Ni₃OF₅ (space group No. 1) | r2SCAN+U | volume 11.0 Å³/atom
Ba3SnI2 (space group C2/m) | r2SCAN+rVV10 | volume 45.8 Å³/atom
C₁₅H₁₃Cl₃EuN₃O (space group No. 2) | r2SCAN+rVV10 | volume 11.1 Å³/atom
Pd₇AuTe₂ (space group No. 139) | r²SCAN | volume 18.0 Å³/atom
Rb₃CuAu₂Cl₉ (space group No. 164) | r2SCAN+rVV10 | volume 24.6 Å³/atom
CuSeO3 (space group P21/c) | r²SCAN | volume 13.5 Å³/atom [experiment: volume = 13.36 Å³/atom (diffraction)]
V2WRh9 (space group R-3m) | r²SCAN | volume 13.7 Å³/atom
CuZn11Mo12O48 (space group P1) | r²SCAN | volume 14.3 Å³/atom
TaNbGaB (space group P-3m1) | r²SCAN | volume 15.0 Å³/atom
Ag4Zn5Al2 (space group P2/m) | r²SCAN | volume 15.9 Å³/atom
La₄Ti₃O₁₂ (space group No. 2) | r²SCAN | volume 13.0 Å³/atom [experiment: La4Ti3O12 (R-3): volume = 12.33 Å³/atom (diffraction)]
MnScInBr6 (space group P312) | r2SCAN+U+rVV10 | volume 31.9 Å³/atom
AuInF6 (space group P41212) | r²SCAN | volume 13.7 Å³/atom
BaCaPd₂In₂ (space group No. 164) | r²SCAN | volume 26.5 Å³/atom
Zr₆AlTe₂ (space group No. 189) | r²SCAN | volume 22.1 Å³/atom
CrI2Br (space group C2/m) | r2SCAN+U+rVV10 | volume 32.4 Å³/atom